First-principles data

compound  symmetry  system  functional  remark  result  lab value
C2SiZr  P63mc  -  HSE06@PBE  -  computed smallest direct gap 1.656 eV  -
WNb2  P-3m1  -  DFT-LDA  -  volume 16.4 Å³ per atom  -
B2C3Fe3Sm3  P63/mmc  -  GGA-PBE  4f levels left out  computed gap between filled and empty bands at the mesh's k-points, which can be wider than the band gap (0 if under 0.1 eV) 0.00 eV  -
hexagonal GaP  -  (0001) in-plane biaxial strain of -0.75%  r²SCAN  -  volume 20.0 Å³ per atom  unstrained GaP (F-43m): volume = 20.24 Å³/atom (diffraction)
WMoS2Se2  Pm  -  r²SCAN  -  computed smallest direct gap 1.586 eV  WMoS2Se2 (alloy, P63/mmc): optical gap = 1.74 eV (nanostructure, UV-Vis absorbance)
YGaAl2N4  P3m1  on the lattice of ScGaAl2N4  GGA-PBE  -  hole mass (harmonic mean over directions) 0.810 m_e  -
Be2Zn3S3Se2  R3m  -0.75% biaxial strain in the (0001) plane  GGA-PBEsol  -  volume 18.2 Å³ per atom  -
GaInSSe  P3m1  at a pressure of 3 GPa  PBE+D3(BJ)  -  lattice constant a 3.738 Å; lattice constant c 15.51 Å; density 5.230 g/cm³; mean distance to the nearest neighbour 2.480 Å; shortest distance from In to its first shell of neighbours 2.493 Å; longest distance from In to its first shell of neighbours 2.587 Å  -
Fe  I4/mmm  +2.25% shear strain between [110] and [001]  MEAM (force field)  -  energy relative to the unstrained cell 1.388 meV/atom; shear stress 1.693 GPa  -
AuHO2  -  2D slab, +0.75% uniaxial strain along the shortest lattice vector  r²SCAN  doubtful  ionization potential 6.71 eV  -
HfNbO6Pb2  Pmm2  -  SevenNet-0 (machine-learned potential)  without LO-TO splitting  highest zone-center phonon frequency 567 cm⁻¹  -
Cu2Na2O6Te  C2/m  -  GGA-PBEsol  -  formation energy -1.14 eV per atom  -
AlAs2Ga  Cm  (001) in-plane biaxial strain of -1%  r²SCAN  -  longest distance from Al to its first shell of neighbours 2.457 Å; strain normal to the (001) plane 0.718 %  -
C2GeSi  P-6m2  uniaxial [0001] strain of +1%  r2SCAN+D3(BJ)  without LO-TO splitting  highest zone-center phonon frequency 940 cm⁻¹  -
MgO6Ti2Zn  Cm  -  GGA-PBEsol  doubtful  hole mass (harmonic mean over directions) 1.354 m_e  -
MoTe4W  -  2D slab  r²SCAN  -  ionization potential 4.96 eV  -
Ag2Ni3O8V  Cc  -  PBE+U  -  net magnetic moment 0.00 μB per atom  -
Sc2GeHfO7  Cm  -  HSEsol  -  computed band gap 6.15 eV  -
GeLa2O7Si  Cm  -  r2SCAN+D3(BJ)-ATM  -  mean electronic relative permittivity 3.267; long-wavelength refractive index (mean over directions) 1.807  -
baddeleyite (O2Zr)  -  (001) in-plane biaxial strain of +2.25%  AM05  doubtful  hole mass (harmonic mean over directions) 2.381 m_e  -
BiSb3Te6  R3m  uniaxial [1-100] strain of -2.4%  PBE+D3  doubtful: so small a gap may close between the k-points  computed band gap 0.02 eV  unstrained BiSb3Te6 (alloy, R-3m): band gap = 0.17 eV (FTIR absorption edge)
wurtzite CdSe  P63mc  -  revPBE+D3(BJ)  -  volume 28.6 Å³ per atom  volume = 28.05 Å³/atom (diffraction)
L12 Fe3Pd  Pm-3m  spins alternating (111) planes  GGA-PBE  -  density of states within about 0.4 eV of the Fermi level 1.470 states/eV per atom; largest spin moment on one atom 2.430 μB  -
Mo2Re2ZnAl  Cm  +3.6% biaxial strain in the (100) plane, other dimensions held  GGA-PBEsol  -  density of states within about 0.2 eV of the Fermi level 0.581 states/eV per atom; energy relative to the unstrained cell 57.41 meV/atom; mean in-plane stress, positive in tension 16.28 GPa  -